Calculated properties

| formula | space group | case | method | remark | result | observed |
|---|---|---|---|---|---|---|
| TiTe2 | - | sheet | PET-OMat-S (machine-learned potential) | - | lowest optical-branch frequency at the BZ center (negative for an imaginary mode) 93.69 1/cm | - |
| Ba6TiO8 | Fm-3m, No. 225 | - | hybrid DFT (HSE06) | - | ρ 5.544 g cm⁻³; mean nearest-neighbour distance 2.372 angstrom; lattice parameter a 10.62 angstrom; average Ti-site bond length (6 nearest neighbors) 2.048 angstrom | - |
| ordered K0.5Rb0.5CdIrCl6 | C2, No. 5 | ε = +2% along [100], all other strain components zero | DFT (r2SCAN) | doubtful | electron effective mass m* 4.78 m_0 | - |
| Pd2Pb | P6_3/mmc, No. 194 | -1% equibiaxial strain in (0001) | SevenNet-l3i5 (machine-learned potential) | - | strain-induced change in total energy 2.401 meV/atom; average in-plane stress (tensile positive) -2.119 GPa | - |
| stannite Cu2HgGeS4 | - | - | MACE-MPA-0+D3(BJ) (machine-learned potential) | - | average volume per atom 19.7 Å3/atom | volume = 19.84 Å³/atom (diffraction) |
| In2AlAs3 | Imm2, No. 44 | - | HSE06@PBE | - | computed direct band gap 0.999 eV | - |
| kesterite Cu2ZnGeS4 | I-4 | -3% uniaxial strain along [110] | DFT (r2SCAN) | - | computed direct band gap 1.078 eV | unstrained Cu2ZnGeS4 (I-4): band gap = 2.25 eV (single crystal, spectroscopic ellipsometry at room temperature) |
| Zr4HfSiN2 | P-6m2, No. 187 | - | r2SCAN+rVV10 | - | ΔE_f -1.17 eV per atom | - |